Formula & Symmetry & System & Method & Remark & Result & lab value \\
\hline
Ba$_{6}$GeN$_{2}$Te & P$\bar{6}$m2 & +0.5% biaxial strain in the (0001) plane & PBE & - & relative change in the (0001) interplanar spacing -0.068 % & - \\
TaVIr$_{2}$ & P4/mmm & - & PBEsol & - & volume 14.5 Å^3/atom & - \\
RbLuS$_{2}$ & R$\bar{3}$m & - & LDA & - & harmonic mean of the directional hole effective masses 0.478 m_e & - \\
AlB$_{5}$N$_{4}$P$_{2}$ & Amm2 & at 4.5 GPa & PBE+D3(BJ) & - & calculated lowest direct band-gap energy E$_{dir}$ 0.608 eV & - \\
HfSe$_{2}$ (hafnium(IV) selenide) & - & freestanding sheet, +2.4% uniaxial strain in its plane, at right angles to a shortest lattice vector & PBE & - & energy relative to the unstrained structure 5.047 meV/atom; uniaxial stress as force per unit width (positive for tension) 1.620 N/m & - \\
W$_{2}$NbS$_{5}$Se & - & freestanding sheet & r²SCAN+rVV10 & - & calculated energy band gap 0.00 eV & - \\
GeSiO$_{4}$ & Cmmm & +1% biaxial strain in the (001) plane & rigid-ion Morse (force field) & - & energy relative to the unstrained structure 2.518 meV/atom; half-trace of the in-plane stress tensor (compression negative) 4.418 GPa & - \\
Cu$_{2}$InGaSe$_{4}$ & I$\bar{4}$ & +3% biaxial strain in the (001) plane & PBEsol & - & calculated energy band gap 0.00 eV & - \\
ScAlN$_{2}$ & R$\bar{3}$m & -1% biaxial strain in the (10-10) plane & rev-vdW-DF2 & - & calculated lowest direct band-gap energy E$_{dir}$ 2.526 eV & - \\
c-boron nitride & - & +3% biaxial strain in the (111) plane, other dimensions held & GFN1-xTB (tight binding) & - & energy relative to the unstrained structure 32.74 meV/atom; half-trace of the in-plane stress tensor (compression negative) 27.72 GPa & - \\
Hf2TiVO8 & Cm & - & SevenNet-0 (machine-learned potential) & - & volume 13.4 Å^3/atom & - \\
SnSi3Ge4 & Amm2 & - & GFN1-xTB (tight binding) & - & volume 24.1 Å^3/atom & - \\
ScBiO$_{2}$Te & I4mm & -3% biaxial strain in the (110) plane, other dimensions held & GW (G0W0@PBE) & - & calculated lowest direct band-gap energy E$_{dir}$ 2.540 eV & - \\
HfSnSi$_{2}$O$_{8}$ & I$\bar{4}$m2 & - & MS2 & - & volume 10.6 Å^3/atom & - \\
C15 CaAl$_{2}$ & - & - & PBE & - & volume 21.5 Å^3/atom & volume = 21.49 Å³/atom (diffraction) \\
Na$_{5}$LiSe$_{6}$ & P$\bar{6}$2m & at 6 GPa & PBEsol & - & cell parameter a 7.391 angstrom; c-axis length 5.255 angstrom; density ρ 3.979 g/cm³; average nearest-neighbor distance ⟨d$_{NN}$⟩ 2.639 angstrom; smallest first-neighbour distance of selenium 2.485 angstrom; longest Se–X distance (X = first-shell neighbor) 2.849 angstrom & - \\
Si$_{2}$CN$_{4}$ & Aea2 & +2.4% biaxial strain in the (001) plane & GFN1-xTB (tight binding) & doubtful & harmonic mean of the directional hole effective masses 2.364 m_e & - \\
SnGe$_{2}$Te$_{3}$ & P3m1 & - & PBEsol & - & calculated lowest direct band-gap energy E$_{dir}$ 0.434 eV & - \\
Ga$_{2}$AsBi & R3m & - & r²SCAN+D3(BJ) & doubtful: it includes the strain energy of another functional's geometry & energy relative to the P3m1 phase -13.85 meV/atom & - \\
Ba2PtCdC6 & Fm-3m & - & LDA & - & DOS within ~0.2 eV of E$_{F}$ 1.088 states/eV per atom & - \\
Ga$_{3}$AlO$_{6}$ & Cm & -3.6% uniaxial strain along [010] & PBEsol & - & calculated lowest direct band-gap energy E$_{dir}$ 2.658 eV & Al0.5Ga1.5O3 (alloy, monoclinic beta, C2/m): band gap = 5.15 eV (film, XPS energy loss onset) \\
Cu3In2AlO6 & P-3m1 & +1% biaxial strain in the (10-10) plane & PBEsol & doubtful & harmonic mean of the directional hole effective masses 1.266 m_e & - \\
AgCuAu & I4mm & on the lattice of AgCuIn & PBEsol & - & average nearest-neighbor distance ⟨d$_{NN}$⟩ 2.724 angstrom; mean Au-site bond distance (CN = 14) 2.961 angstrom & - \\
HgPbSTe & P3m1 & - & LDA & - & DOS within ~0.2 eV of E$_{F}$ 0.040 states/eV per atom & - \\
Fe$_{2}$Tl & Cmmm & - & PET-OMat-S (machine-learned potential) & not the ground state & ΔE$_{f}$ 0.56 eV per atom & - \\
Fe$_{2}$CoNi & Pmmm & +1% biaxial strain in the (001) plane & LDA & - & volume 10.2 Å^3/atom & - \\
Au$_{2}$InGaO$_{4}$ & C2/m & - & MACE-MPA-0 (machine-learned potential) & - & lowest Γ-point phonon frequency excluding acoustic modes (imaginary reported as negative) 44.06 cm-1 & - \\
β-AgLi & Pm$\bar{3}$m & - & optB86b-vdW & - & volume 15.5 Å^3/atom & volume = 15.90 Å³/atom (diffraction) \\
Hf$_{3}$Al$_{3}$C$_{5}$ & P6$_{3}$/mmc & - & PBEsol & - & volume 11.8 Å^3/atom & - \\
Li$_{2}$SbNbO$_{6}$ & R$\bar{3}$ & - & PET-OMAD-S (machine-learned potential) & - & compression modulus 140 GPa & - \\
TiNbO$_{4}$ & R$\bar{3}$m & - & PBEsol & - & ΔE$_{f}$ -2.70 eV per atom & - \\
NbO2 & P42/mnm & on the lattice of TiO2 & PBEsol & - & DOS within ~0.2 eV of E$_{F}$ 0.598 states/eV per atom & - \\